Within r²SCAN, CuRhMg4 in I422, tetragonal (+6.75% shear strain between [110] and [001]) is found to have a calculated band gap of 0.0 eV.
SnCuZr in P-6m2, hexagonal was studied in rev-vdW-DF2, where its calculated band gap equals 0.0 eV.
In experiments on Mg3N2 (Ia-3), the band gap is 2.8 eV. Mg3N2 in R-3c, rhombohedral was studied in HSE, where its calculated band gap equals 2.4 eV.
Within HSE, Al3PSb2 in P3m1, trigonal is found to have a calculated band gap of 0.7 eV.